DFT (PBEsol) predicts that Zn2Sn3O8 in C2/m (at 1.5 GPa) has a cell volume per atom of 12.3 Å^3/atom.
PET-OMAD-S (machine-learned potential) predicts that Be₄TeO₇ in #216 (-0.5% biaxial strain parallel to (111)) has a cell volume per atom of 9.3 Å^3/atom. Measurements on unstrained Be4TeO7 (F-43m) find a volume of 9.06 Å³/atom (diffraction).
PET-MAD-S 1.6 (machine-learned potential) gives Rh2O3(II)-type In₂O₃ (-1% biaxial strain parallel to (100)) a cell volume per atom of 12.2 Å^3/atom. In experiments on unstrained In2O3 (R-3c), the volume is 12.61 Å³/atom (diffraction).
MACE-MPA-0 (machine-learned potential) predicts that LuScSi₂O₇ in #5 (+0.8% biaxial strain parallel to (010)) has a cell volume per atom of 12.4 Å^3/atom.
MS2 predicts that LaYH₆O₆ in #174 (+1.2% biaxial strain parallel to (0001)) has a cell volume per atom of 9.4 Å^3/atom.
MACE-MPA-0 (machine-learned potential) gives Pb₂ZrTiO₆ in #99 a cell volume per atom of 14.7 Å^3/atom.
DFT-LDA gives ordered WSe₀.₅Te₁.₅ in #156 a cell volume per atom of 23.0 Å^3/atom.
DFT-LDA gives orthorhombic SnSe in #62 a cell volume per atom of 25.6 Å^3/atom. As measured, SnSe (Fm-3m) has a volume of 27.27 Å³/atom (diffraction).
DFT-LDA predicts that NbMoS₄ in #187 has a cell volume per atom of 17.5 Å^3/atom.
DFT (PBEsol) predicts that FeCoNi2B2 in Fmm2 (-2.4% uniaxial strain along [010]) has a cell volume per atom of 8.4 Å^3/atom.
DFT-LDA predicts that RuPBr in #187 (at a pressure of 1 GPa) (remark: doubtful) has a cell volume per atom of 17.6 Å^3/atom.
DFT-LDA gives HfSeTe in #187 (-0.5% biaxial strain parallel to (0001)) a cell volume per atom of 25.4 Å^3/atom.